formula & space group & system & functional & remark & maximum zone-center phonon frequency (no LO-TO splitting) [1/cm] & observed \\
\hline
CsCl-type PtSc & - & - & DFT (PBEsol) & without LO-TO splitting & 168 & - \\
α-CaF2 & - & - & DFT (PBE) & without LO-TO splitting & 316 & highest zone-centre phonon 320 cm⁻¹ (fluorite, Raman spectroscopy) \\
NiRuAl2 & P4/mmm & - & DFT (PBEsol) & without LO-TO splitting & 386 & - \\
MoN2W & P-6m2 & - & PET-OMat-S (machine-learned potential) & without LO-TO splitting & 505 & - \\
half-Heusler InLiSi & - & - & DFT (PBEsol) & without LO-TO splitting & 293 & - \\
GaAlN2 & R3m & at 1.5 GPa & DFT (PBEsol) & without LO-TO splitting & 714 & - \\
YCu & Pm-3m & - & DFT (PBEsol) & without LO-TO splitting & 147 & - \\
cubic BaO3Sn & - & - & DFT (PBEsol) & without LO-TO splitting & 611 & highest zone-centre phonon 723 cm⁻¹ (cubic perovskite, single crystal, LO3 mode, flux-grown, far-IR spectroscopy) \\
La3YN & Pm-3m & - & DFT (PBEsol) & without LO-TO splitting & 232 & - \\
rorisite (CaClF) & - & - & DFT (PBEsol) & without LO-TO splitting & 339 & - \\
zinc-blende GaP & F-43m & - & DFT (PBEsol) & without LO-TO splitting & 357 & highest zone-centre phonon 366 cm⁻¹ (300 K, infrared reflectivity) \\
Al2AsGaN2 & I-4m2 & - & PET-OMAD-S (machine-learned potential) & without LO-TO splitting & 597 & - \\